{"formula": "tetragonal NbAlPb2O6", "sg": "P4/mmm, No. 123", "case": "substitutional F on the O site (F_O) (next to 2 Al), dopant: F, 8.33%", "xc": "GGA-PBEsol", "calculated widest gap near the Fermi level [eV]": 1.425, "calculated gap between filled and empty levels [eV]": 0.000}
{"formula": "WMoSe4", "sg": "P-6m2", "xc": "PBE0@PBE", "calculated widest gap near the Fermi level [eV]": 1.905, "calculated gap between filled and empty levels [eV]": 1.905, "lab value": "Mo0.5W0.5Se2 (monolayer, P63/mmc): optical gap = 1.57 eV (monolayer, 300 K, photoluminescence)"}
{"formula": "HfZr2TiO8", "sg": "Cmm2", "case": "neutral O vacancy (site 4 of 4), 24-atom cell", "xc": "HSE06", "calculated widest gap near the Fermi level [eV]": 2.725, "calculated gap between filled and empty levels [eV]": 1.298}
{"formula": "orthorhombic ordered In0.25Ga0.5Al0.25Sb", "sg": "Pmm2, No. 25", "case": "-2.25% (100) epitaxial strain, {100} in tetragonal indexing", "xc": "HSE06@PBE", "calculated widest gap near the Fermi level [eV]": 0.720, "calculated gap between filled and empty levels [eV]": 0.720}
{"formula": "MgZnGe4O10", "sg": "Amm2", "case": "neutral Zn-on-Ge antisite (site 2 of 2), 48-atom cell", "xc": "r²SCAN", "calculated widest gap near the Fermi level [eV]": 2.443, "calculated gap between filled and empty levels [eV]": 0.000}
{"formula": "monoclinic Sn2Na6S7", "sg": "C2/c, No. 15", "case": "substitutional Nb on the Sn site (Nb_Sn), substituted fraction x = 1/4", "xc": "HSE06@PBE", "calculated widest gap near the Fermi level [eV]": 2.417, "calculated gap between filled and empty levels [eV]": 0.636, "net spin moment of the cell [μB]": 1, "largest spin moment on one atom [μB]": 0.436}
{"formula": "orthorhombic BPS4", "sg": "I222, No. 23", "case": "substitutional Ge on the P site (Ge_P), 25% Ge doping, +2.4% biaxial strain in the (001) plane", "xc": "LDA", "calculated widest gap near the Fermi level [eV]": 1.569, "calculated gap between filled and empty levels [eV]": 0.000, "lab value": "undoped BPS4 (alloy, Ibam): band gap = 3.3 eV (UV-vis-NIR spectroscopy)"}
{"formula": "rhombohedral MnS", "sg": "R-3m, No. 166", "case": "substitutional Cd on the Mn site (Cd_Mn), substituted fraction x = 1/14", "xc": "LDA (VWN)", "calculated widest gap near the Fermi level [eV]": 0.439, "calculated gap between filled and empty levels [eV]": 0.439}
{"formula": "tetragonal V4SrCs2O12", "sg": "P4/mmm, No. 123", "case": "substitutional F on the O site (F_O) (2-fold site), dopant: F, 4.17%", "xc": "GGA-PBEsol", "calculated widest gap near the Fermi level [eV]": 2.224, "calculated gap between filled and empty levels [eV]": 0.148}
{"formula": "orthorhombic SiCO4", "sg": "C2221, No. 20", "xc": "PW91", "calculated widest gap near the Fermi level [eV]": 6.442, "calculated gap between filled and empty levels [eV]": 6.442}
{"formula": "2H-GaP", "case": "neutral P-on-Ga antisite defect (P_Ga), periodic cell with 36 atoms", "xc": "PBE0@PBE", "calculated widest gap near the Fermi level [eV]": 1.103, "calculated gap between filled and empty levels [eV]": 1.103, "lab value": "GaP (P63mc): band gap = 2.19 eV (nanostructure, film, 10 K, photoluminescence excitation)"}
{"formula": "Ge2SiN4", "sg": "Cc", "case": "neutral Si-on-Ge antisite (site 2 of 2), 28-atom cell", "xc": "GGA-PBEsol", "calculated widest gap near the Fermi level [eV]": 2.579, "calculated gap between filled and empty levels [eV]": 2.579}
{"formula": "GeBiSbTe4", "case": "neutral Ge-on-Te antisite defect (Ge_Te) (next to 3 Bi and 3 Sb) in a sheet, periodic cell with 28 atoms", "xc": "RPBE", "calculated widest gap near the Fermi level [eV]": 0.517, "calculated gap between filled and empty levels [eV]": 0.000}
{"formula": "brucite-type H2NiO2", "case": "neutral H vacancy (V_H), periodic cell with 45 atoms", "xc": "r2SCAN+rVV10", "calculated widest gap near the Fermi level [eV]": 2.126, "calculated gap between filled and empty levels [eV]": 0.000, "lab value": "H2NiO2 (P-3m1): optical gap = 3.7 eV (approximate, p-type, discharged electrode material, optical absorption)"}
{"formula": "trigonal ordered In0.5Ga0.5Se", "sg": "P3m1, No. 156", "case": "substitutional Sn on the Ga site (Sn_Ga) (site 2 of 4), dopant: Sn, 8.33%", "xc": "r2SCAN+D3(BJ)", "calculated widest gap near the Fermi level [eV]": 0.582, "calculated gap between filled and empty levels [eV]": 0.000}
{"formula": "Sc3In2N5", "sg": "C2/m", "case": "C substituting for N (site 1 of 3), 10% C", "xc": "GGA-PBE", "calculated widest gap near the Fermi level [eV]": 1.180, "calculated gap between filled and empty levels [eV]": 0.000}